- MnSeO₃ (space group P2₁/c, monoclinic): r2SCAN+U largest atomic magnetic moment 4.20 Bohr magnetons, net magnetization 0.00 T, energy by which FM order is favored over the best competing order -7 meV per magnetic atom; vs measured: MnSeO3 (perovskite, Pnma): ordered moment = 4.64 μB (for Mn, 2.6 K, neutron powder diffraction)
- Cd₂GeSiP₄ (space group I4̄, tetragonal): r²SCAN D_calc 4.27 g cm⁻³, formation energy with respect to competing phases 0 meV/atom, cohesive energy E_c 3.26 eV atom⁻¹
- Ba₁₆Hf₇WO₃₂ (space group P4/mmm, tetragonal): PBE0 (remark: the magnetic order is undecided) largest atomic magnetic moment 0.85 Bohr magnetons, net magnetization 0.03 T
- Rb2SnTe5 (space group I4/mcm): the study of doping limits (r2SCAN+rVV10, against HSE06's band edges) n-type doping limit below the CBM 0.011 eV
- TmCuS₂ (space group Pnma, orthorhombic): r²SCAN atomic volume 19.9 Å^3/atom; vs measured: volume = 20.40 Å³/atom (diffraction)
- IrIn (space group C2/m, monoclinic), (313̄)-oriented surface: r²SCAN WF 4.65 eV
- ZrRh₂Cu (space group P4/mmm, tetragonal): r2SCAN+rVV10 net spin moment 0.00 μ_B/atom
- hexagonal Ni₃Sn, (213̄0)-oriented surface, spin polarization neglected: GGA-PBEsol WF 4.42 eV
- TlCu₇Ga₈O₁₆ (space group P1, triclinic): r²SCAN formation energy -1.34 eV atom⁻¹
- cubic ZrO₂ (space group Fm3̄m, cubic): HSE theoretical energy band gap 5.02 eV; vs measured: band gap = 5.8 eV (cubic fluorite, indirect)
- CsAg (space group R-3m), (0001) surface: the study of adsorption in HSE06+D4 (starting from r2SCAN's structures) COOH adsorption energy (HSE06+D4) -1.22 eV, ΔE_ad(COOH) − ΔE_ad(HCOO) from D4-corrected HSE06 1.84 eV, HCOO adsorption energy (HSE06+D4) -3.06 eV